When wurtzite InSb (space group P63mc) (+2.4% uniaxial strain along [0001], other dimensions held) is calculated with MS-PBEl, the energy relative to the unstrained cell is 6.075 meV/atom and the uniaxial stress, positive in tension is 1.973 GPa.

We ran r2SCAN on cubic ZrNi₂Sb (space group Fm3̄m, #225) (remark: doubtful: it includes the strain energy of another functional's geometry) and found that its energy of formation is -0.44 eV per atom.

When HfFe4Al8 (space group I4/mmm) (at 5 GPa) is calculated with r2SCAN, the bulk modulus is 157 GPa.

We ran PET-OMat-S (machine-learned potential) on orthorhombic Fe₃Se₂ (space group Cmcm, #63) and found that its energy of formation is 0.04 eV per atom.

When monoclinic C₃₈H₂₂ (space group P2₁/c, #14) (P = 1 GPa) is calculated with r2SCAN (remark: doubtful), the mean electron mass is 2.84 electron masses.

In the lab, TlSbF4 (P21/c) shows a volume of 18.04 Å³/atom (diffraction). When TlSbF4 (space group C2) is calculated with PBEsol, the volume is 19.2 Å³ per atom.

We ran HSEsol on tetragonal Pb₅S₂SeTe₂ (space group I4mm, #107) (P = 6 GPa) (remark: doubtful: the gap is so narrow that the bands may be crossed or inverted) and found that its calculated band gap is 0.11 eV.

We ran r2SCAN on MgV3O8 (space group C2/m) and found that its largest spin moment on one atom is 0.906 μB.

We ran PET-OMat-S (machine-learned potential) on tetragonal Cd₅S₂Se₃ (space group I4/mmm, #139) and found that its volume is 22.6 Å³ per atom.

When trigonal Hf₂Ni₄ZnAl (space group P3̄m1, #164) is calculated with r2SCAN-L, the density of states within about 0.2 eV of the Fermi level is 0.653 states/eV per atom.

When tetragonal Ba₂Pt₃AgSn₄ (space group P4̄m2, #115) is calculated with PBEsol, the volume is 24.0 Å³ per atom.

When Tl2NbO3F (space group I4mm) (-0.5% uniaxial strain along [100]) is calculated with HSE06, the calculated smallest direct gap is 3.597 eV.

When rhombohedral Mg₂Hg₂SSe₃ (space group R3m, #160) is calculated with PBEsol, the volume is 26.6 Å³ per atom.

When monoclinic MoAu₅ (space group P2/m, #10) (-1.6% isotropic strain within the (001) plane) is calculated with PBEsol, the volume is 16.8 Å³ per atom.

We ran PBEsol on monoclinic Cd₄S₃Te (space group C2/c, #15) and found that its volume is 21.7 Å³ per atom.

When hexagonal Ba₂AuCuAs₂ (space group P6̄m2, #187) (P = 2 GPa) is calculated with PET-OMat-S (machine-learned potential), the volume is 26.2 Å³ per atom.